Calculated properties

Zr3Fe (Cmcm), Mn substituting for Fe, 1 in 6 / MACE-MPA-0 (machine-learned potential) / substitution energy: 0.3 eV
TiGeO4 (Pmmm, #47) / DD-r2SCANH / theoretical widest gap near the Fermi level: 3.665 eV / theoretical gap between filled and empty levels: 3.665 eV
MgZn2S3 (I-4m2), (100) surface, 5.8 Å film / AM05 (remark: doubtful: it includes the strain energy of another functional's geometry) / surface energy: 0.6 J/m²
Zr4Ag3AuZn8 (Imm2, #44) / SG4 (remark: doubtful: it includes the strain energy of another functional's geometry) / formation energy: -0.3 eV per atom
TiMo3 (Cmmm, #65), neutral Mo monovacancy (next to 6 Mo and 2 Ti), 36 atoms/cell / r2SCAN / mean outward shift of the defect site's first shell of neighbours: -0.053 Å / largest shift of a host atom: 0.137 Å
Au4Cu2Li3 (C2/m, #12) / PET-OMAD-S (machine-learned potential) / formation energy: -0.3 eV per atom
Ba2HfZrSn4O14 (C2, #5) / mBJ / electron effective mass: 0.58 electron masses
Ta4W5 (101) surface (I4/mmm, #139), 9.1 Å thick layer / r2SCAN+SOC / density of states within about 0.2 eV of the Fermi level: 0.790 states/eV per atom
La3Co (001) surface (Pnma, #62), 16.2 Å thick layer / r2SCAN / density of states within about 0.2 eV of the Fermi level: 1.128 states/eV per atom
HfTiSSe3 (C2/m, #12), atomically thin sheet, layer number N = 1 / HSE06+D3 / theoretical smallest direct gap: 0.727 eV
YHfP2 (11-20) surface (R-3m, #166), 3.8 Å thick layer / r2SCAN / work function: 3.3 eV
MnNi3 (0001) surface (P6_3/mmc, #194), 8.1 Å thick layer / PBEsol / surface energy: 2.4 J/m²
Mg2PdAu8 (001) surface (C2/m, #12), 12.4 Å thick layer / PBEsol / work function: 4.9 eV
CaPd6Bi (P4/mmm, #123), Ti substituting for Ca, 1 of 4 replaced / MS2 (remark: doubtful: it includes the strain energy of another functional's geometry) / substitution energy: -1.0 eV
cubic CsVF3, neutral F self-interstitial, 30-atom host supercell, chemical potentials taken from the elemental phases / PBEsol / formation energy: -1.6 eV
VCuAl, film with its surfaces parallel to the (001) planes, approx. thickness 8 Å, Ag instead of the outermost Cu / rev-vdW-DF2+SOC / work function: 4.8 eV
Sr2SbSnAs (P-1) / HSE06 / theoretical widest gap near the Fermi level: 0.654 eV / theoretical gap between filled and empty levels: 0.654 eV
FeF2 (100) surface (C2/m, #12), 7.7 Å thick layer / HSE03 (remark: not the ground state) / magnetic moment: 1.3 μB per atom
Hf2ZrIrN (Cmcm, #63), Ru substituting for Ir, 1 of 6 replaced / r2SCAN / substitution energy: 1.0 eV
Ti5TaCo4 (P4/mmm, #123) / EAM (force field) (remark: without LO-TO splitting) / highest zone-center phonon: 266 cm⁻¹
SrYCuSe3 (P21/m), (010) surface, 8.1 Å film / HSE06 / electron affinity: 2.8 eV
chalcopyrite CdSiP2, Pd substituting for Cd, 1 of 10 replaced / HSE06 / substitution energy: 0.5 eV
Ta8Ru (I4/mmm), (110) surface, 13.8 Å film / r2SCAN / work function: 4.9 eV
Ir2Ni (100) surface (Immm, #71), 12.1 Å thick layer / optB88-vdW / density of states within about 0.2 eV of the Fermi level: 1.383 states/eV per atom
Pd2AgSn (P4/mmm, #123) / PBEsol / density of states within about 0.4 eV of the Fermi level: 0.460 states/eV per atom
UPS (P4/nmm), neutral U vacancy, 24-atom cell / HSE06 / net spin moment of the cell: 13.99 μB / largest spin moment on one atom: 1.817 μB
Cs2LiRhCl6 (P-3m1), Br substituting for Cl, 1 in 18 / r2SCAN+D3(BJ) / substitution energy: 0.4 eV
PuPt2Si2 (100) surface (P4/nmm, #129), 6.3 Å thick layer / SOGGA (remark: not the ground state; doubtful: it includes the strain energy of another functional's geometry) / surface energy: 1.7 J/m²
A15 Mo3Ge (Pm-3n), Zn substituting for Mo, 1 in 24 / optPBE-vdW / substitution energy: 1.5 eV
RhCo2Ni2Al5 (110) surface (P4/mmm, #123), 8.1 Å thick layer / mBEEF / density of states within about 0.2 eV of the Fermi level: 0.387 states/eV per atom / spin polarisation near the Fermi level: 17.41 % / largest spin moment on one atom: 1.178 μB
ZrSe2 (R-3m), sheet, 1 layer / rVV10 / ionization energy: 5.7 eV; vs experiment: ZrSe2 (P-3m1): ionisation energy 6.12 eV (single crystal, (001) face, photoemission)
ScNb2Rh9 (P4/mmm, #123) / r2SCAN / density of states within about 0.4 eV of the Fermi level: 0.750 states/eV per atom